Calculated properties

We ran HSE06 on BaCu4P2 (R-3m) and found that its ΔH_f is -0.48 eV atom⁻¹.
We ran r2SCAN on BaCaSr4In2O2 (I4/mmm) (+3.38% shear strain between [001] and [100]) and found that its electronic DOS in a window of about ±0.2 eV centered on the Fermi energy is 0.729 states/eV per atom, its elastic strain energy is 3.572 meV atom⁻¹ and its shear stress is 1.201 GPa.
When K2LiAlH6 (Fm-3m) (at 4.5 GPa) is calculated with QSGW, the theoretical electronic band gap is 6.02 eV.
When Ag2LuGaSe2Te2 (C2) is calculated with PBEsol (remark: doubtful), the relative permittivity ε_r (electronic contribution, averaged over directions) is 8.815 and the polarization-averaged long-wavelength refractive index is 2.969.
We ran PET-OMat-S (machine-learned potential) on Ta8Hg (I4/mmm, tetragonal) and found that its bulk modulus B is 179 GPa.
When K2BiRuO6 (Fm-3m, cubic) is calculated with r2SCAN (remark: doubtful), the net magnetic moment μ is 0.11 μB per atom.
When Ba2TlInSb2 (Cm, monoclinic) is calculated with HISS+SOC, the theoretical electronic band gap is 0.65 eV.
We ran PBEsol on ordered Sn0.5Ge0.5C (Cmmm, orthorhombic) and found that its relative permittivity ε_r (electronic contribution, averaged over directions) is 8.708 and its polarization-averaged long-wavelength refractive index is 2.951.
When IrRu (R-3m, rhombohedral) is calculated with MACE-MPA-0 (machine-learned potential), the volume per atom is 14.2 Å³ per atom.
When HfMnAu4 (C2/m, monoclinic) (+1.5% shear deformation between [010] and [100]) is calculated with HSE06, the net magnetic moment μ is 0.77 μB per atom.
When Ti2TaBi (P4/mmm) is calculated with LAK, the electronic DOS in a window of about ±0.2 eV centered on the Fermi energy is 0.853 states/eV per atom and the ⟨v_F⟩ is 3.205 10⁵ m/s.
We ran PBEsol on Sr2AuSb (Fm-3m, cubic) (remark: without LO-TO splitting) and found that its ω_max(Γ) is 121 cm⁻¹.
We ran LDA on Bi2In2S (R-3m, rhombohedral) and found that its theoretical electronic band gap is 0.00 eV.
We ran HSE06 on ordered Ge1.5Si1.5C (Pmm2, orthorhombic) (at a pressure of 1.5 GPa) and found that its theoretical electronic band gap is 0.34 eV.
We ran PET-OMAD-S (machine-learned potential) on Li2YAlO4 (I-42m, tetragonal) and found that its volume per atom is 10.1 Å³ per atom.
When gamma-MgH2 (Pbcn, orthorhombic) (Pbcn starting configuration) is calculated with PBEsol, the bulk modulus B is 49 GPa. Experiment gives MgH2 (Pbcn) a bulk modulus of 44 GPa (295 K).